First-principles data

formula, space group, case, functional, remark, result, observed
MgO, Fm-3m, -, PBE0, -, calculated largest eigenvalue gap in the neighborhood of the Fermi level 7.244 eV; calculated energy of the lowest unoccupied state relative to the highest occupied state 7.244 eV, band gap = 7.8 eV (magnesia)
ordered CdS0.5Se0.5, "Pmm2, no. 25", -, LDA, -, calculated largest eigenvalue gap in the neighborhood of the Fermi level 0.422 eV; calculated energy of the lowest unoccupied state relative to the highest occupied state 0.422 eV, -
wolframite-type scandium niobate, -, "point defect P_O (next to 1 Nb and 2 Sc), sublattice concentration 1/16", B3PW91, doubtful, calculated largest eigenvalue gap in the neighborhood of the Fermi level 1.688 eV, "undoped ScNbO4 (monoclinic wolframite-type, P2/c): band gap = 4.8 eV (powder, UV-vis diffuse reflectance)"
germanium(IV) sulfide, "Fdd2, no. 43", "point defect Ir_Ge (site 1 of 2), dopant: Ir, 16.7%", B3LYP, -, calculated largest eigenvalue gap in the neighborhood of the Fermi level 1.592 eV; calculated energy of the lowest unoccupied state relative to the highest occupied state 1.592 eV; net magnetic moment of the simulation cell (spin only) 1 μB; largest local magnetic moment (spin contribution) 0.447 μB, undoped GeS2 (phase not stated): band gap = 3.4 eV
Mg3Cd2Zn3Se8, "Pm, no. 6", "point defect Sb_Se (site 7 of 8), sublattice concentration 1/16", HSE06, doubtful, calculated largest eigenvalue gap in the neighborhood of the Fermi level 0.615 eV; net magnetic moment of the simulation cell (spin only) 1 μB; largest local magnetic moment (spin contribution) 0.457 μB, -
Zn3Se2Te, "P3m1, no. 156", "point defect P_Se (site 1 of 2), sublattice concentration 1/8", LDA, -, calculated largest eigenvalue gap in the neighborhood of the Fermi level 0.678 eV; calculated energy of the lowest unoccupied state relative to the highest occupied state 0.000 eV, -
CdZnSSe, Pm, -, LDA, -, calculated largest eigenvalue gap in the neighborhood of the Fermi level 0.574 eV; calculated energy of the lowest unoccupied state relative to the highest occupied state 0.574 eV, "Cd0.5Zn0.5S0.5Se0.5 (wurtzite, P63mc): band gap = 2.43 eV (film, 300 K, optical transmission)"
anatase titania, -, "point defect Zn_Ti, sublattice concentration 1/10", HSE06, -, calculated largest eigenvalue gap in the neighborhood of the Fermi level 3.001 eV; calculated energy of the lowest unoccupied state relative to the highest occupied state 0.482 eV; net magnetic moment of the simulation cell (spin only) 2 μB; largest local magnetic moment (spin contribution) 0.240 μB, "undoped TiO2 (anatase, I41/amd): band gap = 3.2 eV (bulk)"
calcium orthostannate, "Pbam, no. 55", "point defect Se_Sn, sublattice concentration 1/4", GW (G0W0@HSE06), -, calculated largest eigenvalue gap in the neighborhood of the Fermi level 4.470 eV; calculated energy of the lowest unoccupied state relative to the highest occupied state 4.470 eV, undoped Ca2SnO4 (Pbam): band gap = 5.05 eV
SrAl2Ge2O8, "P-3, no. 147", -, PBE0, -, calculated largest eigenvalue gap in the neighborhood of the Fermi level 6.481 eV; calculated energy of the lowest unoccupied state relative to the highest occupied state 6.481 eV, -
MgZn2S2Te, Imm2, -, DD-RSH-CAM, -, calculated largest eigenvalue gap in the neighborhood of the Fermi level 2.504 eV; calculated energy of the lowest unoccupied state relative to the highest occupied state 2.504 eV, -
ordered In0.75Al0.25As, "Amm2, no. 38", -, GW (G0W0@HSE06), -, calculated largest eigenvalue gap in the neighborhood of the Fermi level 0.922 eV; calculated energy of the lowest unoccupied state relative to the highest occupied state 0.922 eV, -
TeS, "P2_12_12_1, no. 19", "point defect P_Te (site 2 of 2), sublattice concentration 1/16", TASK, -, calculated largest eigenvalue gap in the neighborhood of the Fermi level 1.091 eV; calculated energy of the lowest unoccupied state relative to the highest occupied state 0.000 eV, -
ScGaAlN3, Cmc21, "Mg substituting for Sc, 1 in 4", r2SCANh, -, calculated largest eigenvalue gap in the neighborhood of the Fermi level 2.854 eV; calculated energy of the lowest unoccupied state relative to the highest occupied state 0.788 eV; net magnetic moment of the simulation cell (spin only) 1 μB; largest local magnetic moment (spin contribution) 0.589 μB, -
tetragonal ordered Rb0.5K0.5CaSb, P4mm, "neutral antisite rubidium on the potassium sublattice, 24 atoms/cell", HSE06, -, calculated largest eigenvalue gap in the neighborhood of the Fermi level 2.123 eV; calculated energy of the lowest unoccupied state relative to the highest occupied state 2.123 eV, -
RbBeCl3, Cmc21, "neutral Be vacancy, 30-atom cell", CAM-B3LYP, -, calculated largest eigenvalue gap in the neighborhood of the Fermi level 6.772 eV; calculated energy of the lowest unoccupied state relative to the highest occupied state 6.772 eV, -
pyrite-type magnesium peroxide, -, "point defect Be_O, dopant: Be, 6.25%", r2SCAN0, -, calculated largest eigenvalue gap in the neighborhood of the Fermi level 4.681 eV; calculated energy of the lowest unoccupied state relative to the highest occupied state 4.681 eV, "MgO2 (Pa-3): optical gap = 4.41 eV (nanostructure, UV-Vis absorption)"
Zr2N2O, "I4/mmm, no. 139", "neutral point defect N_i, 25-site supercell", HISS, -, calculated largest eigenvalue gap in the neighborhood of the Fermi level 2.892 eV; calculated energy of the lowest unoccupied state relative to the highest occupied state 2.892 eV; net magnetic moment of the simulation cell (spin only) 1 μB; largest local magnetic moment (spin contribution) 0.388 μB, -
Sr2FeO3F, "I4mm, no. 107", "neutral point defect V_F, 28-site supercell", HSE06, -, calculated largest eigenvalue gap in the neighborhood of the Fermi level 2.201 eV; calculated energy of the lowest unoccupied state relative to the highest occupied state 2.201 eV; net magnetic moment of the simulation cell (spin only) 1 μB; largest local magnetic moment (spin contribution) 3.987 μB, -
scheelite-type calcium molybdate, -, -, LDA, -, calculated largest eigenvalue gap in the neighborhood of the Fermi level 3.353 eV; calculated energy of the lowest unoccupied state relative to the highest occupied state 3.353 eV, "band gap = 3.79 eV (tetragonal scheelite, powder, UV-vis diffuse reflectance)"
TlIn5S6, "P2_1/m, no. 11", "point defect Cd_In (site 4 of 5), sublattice concentration 1/20", HSE06, -, calculated largest eigenvalue gap in the neighborhood of the Fermi level 0.886 eV; calculated energy of the lowest unoccupied state relative to the highest occupied state 0.631 eV; net magnetic moment of the simulation cell (spin only) 1 μB; largest local magnetic moment (spin contribution) 0.135 μB, -
beta-barium orthotitanate, -, "point defect Ca_Ba (8-fold site), sublattice concentration 1/8", PBEsol, -, calculated largest eigenvalue gap in the neighborhood of the Fermi level 4.087 eV; calculated energy of the lowest unoccupied state relative to the highest occupied state 4.087 eV, -
TaVO5, "Pnma, no. 62", "point defect Ru_Ta, sublattice concentration 1/4", HSE06, "doubtful: the moment doesn't fit the electron count, so bands are partly filled on this k-mesh", calculated largest eigenvalue gap in the neighborhood of the Fermi level 0.938 eV; calculated energy of the lowest unoccupied state relative to the highest occupied state 0.000 eV; net magnetic moment of the simulation cell (spin only) 2 μB; largest local magnetic moment (spin contribution) 1.387 μB, -
GaAl2P3, P63mc, -, PBEsol, -, calculated largest eigenvalue gap in the neighborhood of the Fermi level 1.405 eV; calculated energy of the lowest unoccupied state relative to the highest occupied state 1.405 eV, -